Calculations on a 2D sheet of WS2 (tungsten disulfide) with optB88-vdW yield a computed bandgap of 1.92 eV.

With PBE, we obtain for tetragonal ordered PbS0.5Se0.5 (P4/nmm) (remark: doubtful: it includes the strain energy of another functional's geometry) a formation enthalpy of -0.53 eV atom⁻¹.

With MACE-MPA-0+D3(BJ) (machine-learned potential), we obtain for tetragonal KLaHfSnO6 (P4mm) (1 + 1 superlattice) an incompressibility of 166 GPa.

Calculations on Ru2Co3Ni3 (P-4m2) with PBE yield a net magnetization of 1.11 μB per atom.

With LDA, we obtain for NiAgCu2Al2 (P4mm) (1 + 1 superlattice) a density of states N(E) averaged over approximately EF ± 0.4 eV of 0.319 states/eV per atom.

With PBE, we obtain for tetragonal NaAgCl2 (P4/mmm) (3 + 3 superlattice) an orientationally averaged effective hole mass (harmonic average) of 0.812 m0.

With rev-vdW-DF2, we obtain for a sheet of GeSe (remark: doubtful) an ionisation energy of 6.32 eV.

Calculations on trigonal Al2Ga2SbAs3 (P3m1) (2 + 2 superlattice) with PET-MAD-S 1.6 (machine-learned potential) yield a formation enthalpy of -0.44 eV atom⁻¹.

With PET-OMAD-S (machine-learned potential), we obtain for Hf4CN3 (C2/m) a Debye temperature (elastic) of 505.2 K.

Calculations on monoclinic HfCl4 (hafnium tetrachloride) (P2/c) with vdW-DF-cx yield a mean atomic volume of 26.9 A^3/atom. In experiments on it, the volume is 27.35 Å³/atom (diffraction).

Calculations on a 2D sheet of PtSe2 (platinum diselenide) (two layers, parallel, Se over a deeper Se) with r2SCAN+rVV10 yield an electron affinity χ of 4.66 eV.

Calculations on monoclinic Na2Sb2S3Te (Cm) with LDA yield a mean atomic volume of 23.9 A^3/atom.

Calculations on a 2D sheet of MoTe2 (molybdenum ditelluride) (two layers, parallel, Te over a hollow) with vdW-DF-cx (remark: doubtful) yield an electron affinity χ of 3.90 eV.

Calculations on orthorhombic ordered Si0.5Ge0.5 (Pmma) (4 + 4 superlattice) with HSE06 yield a computed bandgap of 0.95 eV. In the lab, Si0.5Ge0.5 (alloy, amorphous) shows an optical gap of 1.43 eV (film, hydrogenated a-Si,Ge:H, about 50 at.% Ge, magnetron sputtered, Tauc plot).

Calculations on CuPt-ordered Ga0.5Al0.5As with PET-OMAD-S (machine-learned potential) yield a formation enthalpy of -0.37 eV atom⁻¹.

With PBE, we obtain for hexagonal Ta6BSi2 (P-62m) a ρ_calc of 13.65 g cm⁻³, a mean NN distance of 2.556 Å, a unit-cell parameter a of 6.938 Å, a lattice constant c of 3.362 Å and an average distance between Ta and its 2 nearest neighbours of 2.551 Å.

With MACE-MPA-0 (machine-learned potential), we obtain for hexagonal Cu2ScAlO4 (P-6m2) (2 + 2 superlattice) a mean atomic volume of 11.7 A^3/atom.

With LDA, we obtain for tetragonal Sn2CSi (P-4m2) a formation enthalpy of 0.67 eV atom⁻¹.

Calculations on Ta2W2GeSi7 (Pm) (2 + 2 superlattice) with PBEsol yield a density of states N(E) averaged over approximately EF ± 0.4 eV of 0.238 states/eV per atom.

With r2SCAN+D3(BJ), we obtain for monoclinic Hf2S2TeSe (P2/m) (2 + 2 superlattice) a mean atomic volume of 25.6 A^3/atom.

With PET-OMat-S (machine-learned potential), we obtain for hexagonal NbSiC2 (P6_3mc) an elastic stiffness constant C44 of 53.93 GPa and a maximum phonon frequency at Γ (simulation cell) of 697.3 1/cm.

With PBE, we obtain for trigonal Co2Ni2CuPd (P3m1) (2 + 2 superlattice) a formation enthalpy of 0.08 eV atom⁻¹.

With PBE, we obtain for trigonal AlBNP (P3m1) a unit-cell parameter a of 3.175 Å, a lattice constant c of 5.333 Å, a ρ_calc of 2.953 g cm⁻³, a mean NN distance of 1.777 Å and an average distance between P and its 3 nearest neighbours of 1.983 Å.

With PBE+D3(BJ), we obtain for a 2D sheet of ordered GaSe0.5S0.5 (two layers, turned 180°, S over a hollow) a bilayer E_bind per unit area of 0.287 J/m2.

Calculations on B2 LiAg with r²SCAN yield a density of states N(E) averaged over approximately EF ± 0.4 eV of 0.279 states/eV per atom, a VRH shear modulus G of 13.75 GPa, a Young's modulus (Voigt–Reuss–Hill average) of 37.51 GPa, an elastic stiffness constant C11 of 50.31 GPa, an elastic stiffness constant C12 of 43.84 GPa and an elastic stiffness constant C44 of 31.97 GPa.

Calculations on a 2D sheet of PbHgTe2 (two layers, parallel, Te over Te) with rev-vdW-DF2 yield a computed bandgap of 0.25 eV.

Calculations on orthorhombic Cd2Sn2SSe2Te (Pmm2) (4 + 4 superlattice) with r²SCAN yield a computed bandgap of 0.00 eV.

With PBE+D3(BJ), we obtain for a sheet of WSSe (two layers, turned 180°, Se over S) (remark: doubtful) an ionisation energy of 5.77 eV.

Calculations on wurtzite GaN (P63mc) with PBE+D3 yield a mean atomic volume of 11.7 A^3/atom. Experiment gives it a volume of 11.52 Å³/atom (diffraction).

With rSCAN, we obtain for monoclinic Mo2W2S4Se3Te (Pm) (1 + 1 superlattice) a computed bandgap of 0.88 eV.

Calculations on cubic Co (cobalt) (Fm-3m) with PBEsol yield a net magnetization of 1.66 μB per atom. In the lab, it shows a saturation moment per atom of 1.7 μB (close-packed cubic).

With PBEsol, we obtain for trigonal LiGaO2 (lithium gallate) (P3m1) a computed bandgap of 0.79 eV. Experimentally, LiGaO2 (Pna21) has a band gap of 5.6 eV (powder, optical band gap).